Task: estimate the mBJ result for InAl3P2As2 [Cm].
Answer: calculated smallest valence-to-conduction band gap at the same k-point 2.501 eV

Q: What does DD-r2SCANH+SOC give for Li2Tl2STe3 [C2]?
A: The calculated smallest valence-to-conduction band gap at the same k-point is 1.379 eV.

Task: estimate the LDA (VWN) result for YNiSb [F-43m].
Answer: calculated smallest valence-to-conduction band gap at the same k-point 1.265 eV

As measured, unstrained SnSe (orthorhombic layered Pmcn, Pnma) has a smallest direct gap of 1.05 eV (300 K, polarised white-light reflection/transmission).
Q: What does r2SCANh give for alpha-tin selenide [Pnma] (+6.75% shear strain between [010] and [100])?
A: The calculated smallest valence-to-conduction band gap at the same k-point is 1.579 eV.

When unstrained MgSe (zinc blende, F-43m) is measured, the band gap is 4.05 eV (300 K).
Task: estimate the OFR2 result for NaCl-type magnesium selenide (-3% uniaxial strain along [111]).
Answer: calculated smallest valence-to-conduction band gap at the same k-point 2.966 eV

Task: estimate the HSE06+D3(BJ) result for gallium(I) bromide [C2/m] (on the lattice of GaCl).
Answer: calculated smallest valence-to-conduction band gap at the same k-point 1.092 eV

Task: estimate the RS-DDH result for Tl2HSBr [P21/m] (-1% uniaxial strain along [100]).
Answer: calculated smallest valence-to-conduction band gap at the same k-point 2.747 eV

Q: What does rev-vdW-DF2 give for Li2PbGeS4 [I-42m] (on the lattice of Li2PbGeSe4)?
A: The calculated smallest valence-to-conduction band gap at the same k-point is 2.085 eV.